| formula | space group | case | functional | remark | calculated smallest direct gap [eV] | experiment |
|---|---|---|---|---|---|---|
| CaMgPI | R3m | - | HSE06@PBE | - | 3.146 | - |
| ordered PbHf0.5Ti0.5O3 | Imm2 | - | HSE06 | - | 4.245 | - |
| ordered CdSe0.5Te0.5 | P3m1 | under uniaxial strain of -2% in the [1-100] direction | PBEsol | doubtful: the gap is so narrow that the bands may be crossed or inverted | 0.098 | - |
| zirconium chloronitride | R-3m | - | LDA | - | 2.069 | smallest direct gap 3.4 eV (at an unstated temperature, by optical absorption) |